Simulation summary

Compound & Symmetry & observed & Theory & Remark & Maximum zone-center phonon frequency (no LO-TO splitting) [cm⁻¹] \\
\hline
RhPt2Ga2 & P-3m1 & - & DFT-LDA & without LO-TO splitting & 240 \\
wurtzite InAs & P63mc & InAs (P63mc): highest zone-centre phonon = 217.2 cm⁻¹ (nanostructure, 78 K, Raman scattering) & PET-OMAD-S (machine-learned potential) & without LO-TO splitting & 209 \\
tetragonal Al1 Mg4 Pd1 & I422 & - & GGA-PBEsol & without LO-TO splitting & 331 \\
rhombohedral Fe1 In1 La2 O6 & R$\bar{3}$ & - & GGA-PBEsol & not the ground state; without LO-TO splitting & 632 \\
Mg3Pd4Al2 & P-3m1 & - & GGA-PBEsol & without LO-TO splitting & 320 \\
tetragonal Cu1 Ir1 Ni1 & I4mm & - & r2SCAN meta-GGA & without LO-TO splitting & 262 \\
W2IrRu & Cmmm & - & GGA-PBEsol & without LO-TO splitting & 211 \\
KTlH2Cl4 & I422 & - & r2SCAN meta-GGA & without LO-TO splitting & 853 \\